{"compound": "stannite-type Cu2FeSnSe4", "system": "under biaxial strain of +0.5% in the (001) plane", "method": "HSE03", "net magnetization [Bohr magnetons per atom]": 0.00}
{"compound": "S1 Ta1 Te1", "system": "nanosheet", "method": "PBEsol", "density of electronic states g(E) within roughly 0.2 eV on either side of the Fermi level [states/eV per atom]": 0.772}
{"compound": "HfSi3C4", "space_group": "P3m1", "system": "at 1.5 GPa", "method": "PBEsol", "harmonic average of the effective mass of holes over crystal directions [m0]": 0.366}
{"compound": "Ge1 N2 O1 Si1", "space_group": "Cm", "system": "uniaxially strained by +3% along [010], zero transverse strain", "method": "PET-OMAD-S+D3(BJ) (machine-learned potential)", "strain energy [meV atom⁻¹]": 7.950, "uniaxial normal stress (compression negative) [GPa]": 6.913}
{"compound": "ordered Ba0.8Ca0.2O", "space_group": "I4/mmm", "system": "under biaxial strain of +0.8% in the (100) plane", "method": "PBE", "average volume per atom [A^3/atom]": 21.1}
{"compound": "ordered Ga0.5Al0.5As", "space_group": "P3m1", "method": "PBEsol", "calculated lowest direct bandgap [eV]": 0.695}
{"compound": "alpha-PbO2-type SnO2", "space_group": "Pbcn", "method": "r²SCAN", "average volume per atom [A^3/atom]": 11.9, "measured": "SnO2 (P42/mnm): volume = 11.97 Å³/atom (diffraction)"}
{"compound": "ordered GeS0.5Se0.5", "space_group": "Pmn21", "system": "under biaxial strain of -1% in the (010) plane", "method": "rev-vdW-DF2", "average volume per atom [A^3/atom]": 21.9}
{"compound": "Au1 In1 O1", "space_group": "Cmme", "method": "r²SCAN", "cell parameter a [Å]": 6.159, "b [Å]": 8.423, "length of lattice vector c [Å]": 4.714, "crystal density [g/cm3]": 8.902, "average nearest-neighbor distance [Å]": 2.133, "shortest bond length from In to its first coordination sphere [Å]": 2.349}
{"compound": "CsAuC2N2", "space_group": "R-3", "method": "SevenNet-0 (machine-learned potential)", "formation energy per atom [eV/atom]": -0.18}
{"compound": "InGaSSe", "system": "sheet, -0.5% biaxial strain in its plane", "method": "PBEsol", "calculated energy band gap [eV]": 1.31}
{"compound": "B1 N1 Ni1 P1", "space_group": "P-6m2", "system": "under biaxial strain of +1.2% in the (0001) plane", "method": "rev-vdW-DF2", "remark": "doubtful", "average v_F [10⁵ m/s]": 2.806}
{"compound": "HfZrCl8", "space_group": "P2", "method": "PBE+D3(BJ)", "crystal density [g/cm3]": 3.344, "average nearest-neighbor distance [Å]": 2.386, "cell parameter a [Å]": 6.195, "b [Å]": 7.403, "length of lattice vector c [Å]": 6.322, "cell angle beta (conventional cell) [deg]": 108.6}
{"compound": "B4 Fe1 Mn1 Mo4", "space_group": "P4/m", "system": "under biaxial strain of +1% in the (001) plane", "method": "SevenNet-0 (machine-learned potential)", "average volume per atom [A^3/atom]": 10.6}
{"compound": "Au1 Ga1 I1 N1", "space_group": "R3m", "method": "PET-OMAD-S (machine-learned potential)", "remark": "without LO-TO splitting", "highest optical phonon frequency at Γ [1/cm]": 758}
{"compound": "ordered Nb0.5Ta0.5Si", "space_group": "P4/mmm", "method": "PBE", "formation energy per atom [eV/atom]": -0.14}
{"compound": "Ba1 Cl1 F1", "space_group": "P4/nmm", "system": "+2.25% biaxial (001) strain at constant perpendicular cell length", "method": "PBEsol", "CBM effective mass [m0]": 0.56}
{"compound": "Hg1 Pb1 Te2", "space_group": "R3m", "method": "r2SCAN+D3(BJ)", "remark": "doubtful: it includes the strain energy of another functional's geometry", "formation energy per atom [eV/atom]": -0.16}
{"compound": "Ga1 Li1 S1 Te1", "space_group": "Aem2", "method": "PBEsol", "remark": "doubtful", "harmonic average of the effective mass of holes over crystal directions [m0]": 0.766}
{"compound": "Pd", "space_group": "Fm-3m", "method": "PBE", "elastic stiffness constant C44 [GPa]": 64.92, "Voigt-Reuss-Hill Poisson ratio ν_VRH": 0.380, "polycrystalline P-wave velocity [km/s]": 4.436, "speed of sound (shear waves, polycrystal) [km/s]": 1.952, "θ_D from elastic constants [K]": 264.1, "measured": "C44 = 72 GPa (single crystal), Poisson's ratio = 0.39 (polycrystal, 295 K), longitudinal speed of sound = 4540 m/s (fcc, 293 K), transverse speed of sound = 1900 m/s, or 1.9 km/s (fcc), Debye temperature = 274 K (low-temperature value)"}
{"compound": "Mo1 Re1 S2 Se2", "space_group": "P-6m2", "method": "PBE+D3(BJ)", "density of electronic states g(E) within roughly 0.2 eV on either side of the Fermi level [states/eV per atom]": 0.462, "spin polarisation near the Fermi level [%]": 11.77, "maximum local spin moment [μ_B]": 0.371}
{"compound": "ScNbO4", "space_group": "P-4m2", "system": "at 8 GPa", "method": "MACE-MPA-0 (machine-learned potential)", "average volume per atom [A^3/atom]": 10.4}
{"compound": "Fe2 Ni1 Pt1", "space_group": "Pmmm", "method": "PET-OMat-S (machine-learned potential)", "formation energy per atom [eV/atom]": -0.15}
{"compound": "Ga2 Ge1 Te4", "space_group": "R3m", "system": "under biaxial strain of -0.8% in the (0001) plane", "method": "rev-vdW-DF2", "cell parameter a [Å]": 4.042, "length of lattice vector c [Å]": 39.90, "crystal density [g/cm3]": 6.377, "average nearest-neighbor distance [Å]": 2.791, "shortest bond length from Ga to its first coordination sphere [Å]": 2.729, "longest Ga–neighbour distance in the first coordination sphere [Å]": 3.039}